Calculated properties

Crystal  Symmetry  Method  V/N [Å3/atom]  experiment
chalcopyrite MgSiP2  I-42d  SevenNet-0 (machine-learned potential)  21.2  volume = 20.65 Å³/atom (diffraction)